Simulation summary

At the r²SCAN+rVV10 level, K2SnSeTe (space group P21/m, #11) shows a harmonic mean of the directional hole effective masses of 0.418 m_0. According to DFT-LDA, tetrataenite (NiFe) (under +2.4% shear between [001] and [100]) (remark: without LO-TO splitting) has a top zone-centre optical mode of 313 cm^-1. According to DD-r²SCANH, FrTl2NbS4 (space group I-42m, #121) has a calculated band gap of 3.9 eV. According to HSE06 hybrid DFT, Mg4GeS5 (space group I4, #79) has a cell volume per atom of 18 Å³/atom. At the DFT (PBEsol) level, ScZr3 (space group P4/mmm, #123) shows a product of resistivity and electron mean free path, averaged over directions of 9.357 10⁻¹⁶ Ω m², a ρ0λ within the basal plane of 8.581 10⁻¹⁶ Ω m², a c-axis resistivity–mean free path product of 11.42 10⁻¹⁶ Ω m², a Poisson's ratio (Hill) of 0.337, a longitudinal sound velocity vl (polycrystalline) of 4.558 km/s and a S-wave velocity of the polycrystalline material of 2.261 km/s. At the PET-OMAD-S (machine-learned potential) level, ZrAgGa2 (space group P4/mmm, #123) (+3% (001) biaxial strain, out-of-plane dimension fixed) (remark: without LO-TO splitting) shows a top zone-centre optical mode of 196 cm^-1. At the r2SCAN meta-GGA level, HfCu3 (space group Pm-3m, #221) shows a cell volume per atom of 14 Å³/atom. According to WC, Ru3Ir2Ag (space group P3m1) has a density of states within about 0.2 eV of the Fermi energy of 0.977 states/eV per atom. At the BLYP level, wurtzite magnesium telluride (space group P63mc, #186) (under uniaxial strain of -1% in the [11-20] direction) shows a frequency of the lowest Γ-point optical mode (negative values denote imaginary frequencies) of 48.15 cm^-1. At the HSE06 hybrid DFT level, Ti3Cu (space group Pm-3n, #223) (in the unit cell of Ti3Pd) shows a calculated band gap of 0.0 eV. According to r2SCAN meta-GGA, W2SO5 (space group P4mm, #99) (+0.5% (110) biaxial strain) (remark: without LO-TO splitting) has a top zone-centre optical mode of 1053 cm^-1. At the HSE06 hybrid DFT level, WMoN (space group P4/nmm, #129) (in the unit cell of VMoN) (remark: without LO-TO splitting) shows a top zone-centre optical mode of 667 cm^-1. According to r2SCAN meta-GGA, CsSbTe2 (space group R3m, #160) has a frequency of the lowest Γ-point optical mode (negative values denote imaginary frequencies) of 42.72 cm^-1. At the PET-OMat-S+D3(BJ) (machine-learned potential) level, Cd2Be2S3Se (space group R3m, #160) shows a cell volume per atom of 20 Å³/atom. According to WC, Y3AlAs4 (space group R3m, #160) has a conduction-band effective mass of 0.15 m_0. At the r2SCAN meta-GGA level, CdZn2S3 (space group Cc, #9) shows an E_form of -0.9 eV/atom. According to HSE06 hybrid DFT, LaFe2SiP (space group I4mm, #107) has a density of states within about 0.2 eV of the Fermi energy of 0.383 states/eV per atom, a G_Hill of 100.5 GPa, a Hill Young's modulus EH of 239.2 GPa, a C11 of 326.8 GPa, a C12 of 69.43 GPa and a C13 of 77.08 GPa. According to SevenNet-0 (machine-learned potential), CoPb2 (space group I4/mcm, #140) (remark: without LO-TO splitting) has a top zone-centre optical mode of 144 cm^-1. At the DFT (PBEsol) level, In5P3AsSb (space group Cm, #8) shows a Debye temperature from elastic wave velocities of 255.4 K. According to r2SCAN meta-GGA, YPt3P (space group P4mm) (remark: without LO-TO splitting) has a top zone-centre optical mode of 448 cm^-1. According to PET-MAD-S 1.6 (machine-learned potential), LiY2Ag (space group P4/mmm) has a K0 of 43 GPa. At the DFT (PBEsol) level, BeCN2 (space group I-42d, #122) shows an E_form of -0.5 eV/atom. According to LDA+SOC, Y2RhPd (space group Fm-3m) has a density of states within about 0.2 eV of the Fermi energy of 0.537 states/eV per atom and an average electron speed at the Fermi level of 6.270 10⁵ m/s. At the r2SCAN meta-GGA level, MgLaNi2Zn2 (space group P-3m1, #164) shows a density of states within about 0.2 eV of the Fermi energy of 0.449 states/eV per atom. At the DFT (PBEsol) level, Tl2O6BrCl (space group R3m, #160) shows an orientationally averaged electronic relative permittivity εr,∞ of 3.661, a n∞ (orientational average) of 1.913 and a birefringence (ne − no) of -0.185. At the r²SCAN+D3(BJ)-ATM level, MgGa2Se3Te (space group P1) shows an orientationally averaged electronic relative permittivity εr,∞ of 6.296 and a n∞ (orientational average) of 2.509. At the DFT (PBEsol) level, BaMnGe (space group P4/nmm) shows a length of lattice vector a of 4.005 Å, a unit-cell parameter c of 10.13 Å, a mass density of 5.415 g/cc, a mean nearest-neighbour distance of 2.709 Å, a shortest Ba nearest-neighbour distance of 3.287 Å and a distance from Ba to its farthest first-shell neighbor of 3.287 Å. Measurements on BaMnGe (P4/nmm) find a = 4.5, c = 7.92 Å (diffraction). According to DFT (PBEsol), SrCaAl2Si2O8F2 (space group C2) has a static k value of 10. At the PBEsol+D3 level, Ba3Sb2O8 (space group R-3m, #166) (-2.4% (0001) biaxial strain) shows a cell volume per atom of 16 Å³/atom. At the r2SCAN meta-GGA level, ScGe2SbS5 (space group Cm, #8) shows a highest Gamma-point phonon wavenumber of the calculated cell of 309.4 cm^-1. At the HSE06+D3 level, ZrS3 (space group P21/m) shows a calculated band gap of 2.0 eV. As measured, ZrS3 (P21/m) has an optical gap of 2.2 eV (ZrSe3 type, optical absorption). According to DFT (PBEsol), TiSiO4 (titanium orthosilicate) (space group Pnc2, #30) has a K0 of 263 GPa.